With MN15, we obtain for GeSb2Te4 (space group R3m) (remark: doubtful) a calculated largest eigenvalue gap in the neighborhood of the Fermi level of 1.419 eV and a calculated gap between the highest occupied and lowest unoccupied levels of 1.419 eV.
Calculations on monoclinic Ge2 Pd1 Pt1 Ti2 (space group Pm) with HSE06 yield a calculated largest eigenvalue gap in the neighborhood of the Fermi level of 1.182 eV and a calculated gap between the highest occupied and lowest unoccupied levels of 1.182 eV.
Calculations on the Cl_O defect in monoclinic lithium nitrate (space group C2/c) (1/18 substitution) with LDA (remark: doubtful) yield a calculated largest eigenvalue gap in the neighborhood of the Fermi level of 0.889 eV.
With PBEsol, we obtain for the La_Sr defect in monoclinic O6 Pd1 Sr2 Te1 (space group C2/m) (1/6 substitution) a calculated largest eigenvalue gap in the neighborhood of the Fermi level of 1.192 eV and a calculated gap between the highest occupied and lowest unoccupied levels of 0.000 eV.
Calculations on Cd substituting for Sc in KScTi2O6 (space group C2/c) (1 in 4) with r²SCAN yield a calculated largest eigenvalue gap in the neighborhood of the Fermi level of 3.592 eV and a calculated gap between the highest occupied and lowest unoccupied levels of 0.039 eV.
Calculations on monoclinic Al1 As4 In5 P2 (space group Cm) with HSE06 yield a calculated largest eigenvalue gap in the neighborhood of the Fermi level of 0.993 eV and a calculated gap between the highest occupied and lowest unoccupied levels of 0.993 eV.
With r²SCANh, we obtain for triclinic O12 Ru1 Y7 (space group P1) (intermediate defect pair) a calculated largest eigenvalue gap in the neighborhood of the Fermi level of 1.892 eV, a calculated gap between the highest occupied and lowest unoccupied levels of 1.892 eV, a total spin moment per cell of 2 μB and a maximum spin magnetic moment on a single atom of 0.757 μB.
Calculations on the neutral V_Na defect in orthorhombic I3 K2 Na1 (space group Immm) (calculated in a cell of 30 atoms) with DD-r²SCANH yield a calculated largest eigenvalue gap in the neighborhood of the Fermi level of 5.203 eV and a maximum spin magnetic moment on a single atom of 0.075 μB.
Calculations on a neutral Ga vacancy (site 1 of 4) in Ga2Al2As3Sb (space group Cm) (48-atom cell) with revM06 (remark: doubtful) yield a calculated largest eigenvalue gap in the neighborhood of the Fermi level of 0.301 eV and a total spin moment per cell of 1 μB.
Calculations on tetragonal Mg2 Si1 Te4 (space group I-42m) with AM05 yield a calculated largest eigenvalue gap in the neighborhood of the Fermi level of 1.660 eV and a calculated gap between the highest occupied and lowest unoccupied levels of 1.660 eV.
With LDA, we obtain for Ge substituting for Sb in InAl3P2Sb2 (space group Cmm2) (1 in 8) a calculated largest eigenvalue gap in the neighborhood of the Fermi level of 0.227 eV and a calculated gap between the highest occupied and lowest unoccupied levels of 0.000 eV.
With r²SCAN+rVV10, we obtain for the Pb_Ba defect in rhombohedral Ba1 F6 Os1 (space group R-3m) (1/4 substitution) a calculated largest eigenvalue gap in the neighborhood of the Fermi level of 1.860 eV and a calculated gap between the highest occupied and lowest unoccupied levels of 0.588 eV.
Calculations on the As_Te defect (site 1 of 2) in monoclinic ordered AgGaS0.5Te1.5 (space group C2) (1/12 substitution) with PBEsol (remark: doubtful: the moment doesn't fit the electron count, so bands are partly filled on this k-mesh) yield a calculated largest eigenvalue gap in the neighborhood of the Fermi level of 0.322 eV and a calculated gap between the highest occupied and lowest unoccupied levels of 0.000 eV.
With HSE06, we obtain for Ir substituting for Al in double perovskite Sr2AlTaO6 (space group Fm-3m) (1 in 4) a calculated largest eigenvalue gap in the neighborhood of the Fermi level of 3.948 eV and a calculated gap between the highest occupied and lowest unoccupied levels of 3.948 eV.
Calculations on the P_Sn defect in tetragonal O4 Sn2 Ti1 (space group P42/mbc) (1/8 substitution) with MS1 (remark: doubtful: the cells may be in different spin or electronic states, so their differences needn't come from the stated change) yield a calculated largest eigenvalue gap in the neighborhood of the Fermi level of 0.876 eV. In experiments on undoped O4 Sn2 Ti1 (P42/mbc), the band gap is 1.5 eV (powder, surface photovoltage spectroscopy).
Calculations on N substituting for O in Li6CoO4 (space group P42/nmc) (1 in 16) with DD-RSH-CAM yield a calculated largest eigenvalue gap in the neighborhood of the Fermi level of 5.590 eV, a calculated gap between the highest occupied and lowest unoccupied levels of 5.590 eV, a total spin moment per cell of 13 μB and a maximum spin magnetic moment on a single atom of 3.142 μB.